First-principles data

1. Ge3ZrPtS7 (#107): MACE-MPA-0 (machine-learned potential) (remark: without LO-TO splitting) highest zone-center phonon 428 cm-1
2. vacancy-ordered double perovskite Cs2SnCl6 (Fm-3m), -1% biaxial strain in the (001) plane: PBE volume 35 Å³/atom [experiment: unstrained Cs2SnCl6 (Fm-3m): volume 30.97 Å³/atom (diffraction)]
3. GaAl6N7 (R3m), -1% biaxial strain in the (0001) plane: PBEsol volume 10 Å³/atom
4. Na2H2SbCl (#6): PBEsol calculated band gap 0.5 eV
5. CoNi2Cu (#10): LDA magnetic moment 0.7 μB/atom
6. Ca2As (#139): PBE density 3.098 g/cm³, mean distance to the nearest neighbour 3.014 Å, lattice constant a 4.578 Å, lattice constant c 15.86 Å, mean distance from the As site to its 9 nearest neighbours 3.192 Å [experiment: a = 4.63, c = 15.56 Å (tetragonal)]
7. Li2Mn3GaO6 (C2): r²SCAN largest spin moment on one atom 4.480 μB
8. Pb4Sn3Te7 (C2/m), +2% uniaxial strain along [100]: PBE electron effective mass 0.13 m_e
9. WMoSe2Te2 (#187), +1.5% biaxial strain in the (0001) plane: GW (G0W0@PBE) (remark: doubtful: the step to a band edge, which was taken from another method's bands, may not hold here) calculated band gap 0.7 eV
10. Ge3C (#8): GFN1-xTB (tight binding) bulk modulus 85 GPa
11. AuCu2 (#227): PET-OMat-S (machine-learned potential) formation energy 0.0 eV/atom
12. ZrTe2 (zirconium ditelluride) (#194): PBE+D3(BJ) density 6.504 g/cm³, mean distance to the nearest neighbour 2.906 Å, lattice constant a 3.862 Å, lattice constant c 13.69 Å, shortest distance from Zr to another atom 2.906 Å [experiment: ZrTe2 (P-3m1): density 6.38 g/cm³]
13. Tl2TeO3 (C2/m): HSE06@PBE calculated band gap 3.1 eV
14. MgZn3Cd2O6 (Cm), -1% biaxial strain in the (100) plane: PBE lattice constant a 12.62 Å, lattice constant b 3.362 Å, lattice constant c 7.950 Å, density 5.490 g/cm³, mean distance to the nearest neighbour 2.029 Å, shortest distance from Cd to its first shell of neighbours 2.196 Å
15. TiTaRuAl (#216), at 2 GPa: optB86b-vdW density of states within about 0.2 eV of the Fermi level 1.314 states/eV per atom, mean Fermi velocity 2.456 10⁵ m/s
16. cubic strontium titanate (#221): r²SCAN calculated band gap 2.3 eV [experiment: band gap 3.25 eV (perovskite, ellipsometry)]
17. CoAlNi2 (R3m): PBE formation energy -0.1 eV/atom
18. hexagonal lithium phosphide: PBE+D3 lowest optical phonon at the zone centre (negative if imaginary) 129.4 cm⁻¹
19. GaIn5N6 (#156): PBEsol lattice constant a 3.479 Å, lattice constant c 16.96 Å, density 6.798 g/cm³, mean distance to the nearest neighbour 2.100 Å, shortest distance from N to its first shell of neighbours 1.931 Å, longest distance from N to its first shell of neighbours 2.180 Å
20. NiCuAl4 (#123): PBE lowest optical phonon at the zone centre (negative if imaginary) 98.67 cm⁻¹
21. HfSi5C6 (#156): GFN1-xTB (tight binding) (remark: without LO-TO splitting) highest zone-center phonon 852 cm-1
22. Mg2Co (#180): MACE-MPA-0 (machine-learned potential) (remark: without LO-TO splitting) highest zone-center phonon 282 cm-1
23. FeCoB (#57), -0.75% uniaxial strain along [001]: PBE magnetic moment 1.0 μB/atom
24. Ti2NbN3 (#164): PBEsol density of states within about 0.2 eV of the Fermi level 0.448 states/eV per atom
25. kesterite CZTSe, -1% biaxial strain in the (001) plane: PET-OMat-S+D3(BJ) (machine-learned potential) energy relative to the unstrained cell 0.901 meV/atom, mean in-plane stress, positive in tension -0.637 GPa
26. GaAlAsP (I212121): r²SCAN shear modulus (Hill average) 50.71 GPa, Young's modulus (Hill average) 126.2 GPa, Poisson's ratio (Hill average) 0.244, Vickers hardness (empirical estimate) 7.657 GPa, longitudinal speed of sound in a polycrystal 6.195 km/s
27. SiC (silicon carbide) (#194): PBE+D3(BJ) volume 16 Å³/atom [experiment: SiC (R3m): volume 10.33 Å³/atom (diffraction)]
28. Fe2CoPd (#123): r²SCAN density of states within about 0.2 eV of the Fermi level 0.376 states/eV per atom, mean Fermi velocity 5.304 10⁵ m/s, spin polarisation near the Fermi level -41.64 %, largest spin moment on one atom 3.283 μB
29. TiAl3 (Pmm2): r²SCAN formation energy -0.3 eV/atom [experiment: TiAl3 (I4/mmm): formation enthalpy -147.7 kJ/mol (298 K, direct reaction calorimetry)]
30. Zn2SnGeO6 (#146), +3% biaxial strain in the (10-10) plane, other dimensions held: PBE mean in-plane stress, positive in tension 10.54 GPa
31. YScGaN3 (#8): PET-OMAD-S (machine-learned potential) (remark: without LO-TO splitting) highest zone-center phonon 656 cm-1
32. ScAlO3 (scandium aluminate) (#12), -1.5% biaxial strain in the (001) plane: rigid-ion Morse (force field) energy relative to the unstrained cell 5.586 meV/atom, mean in-plane stress, positive in tension -5.899 GPa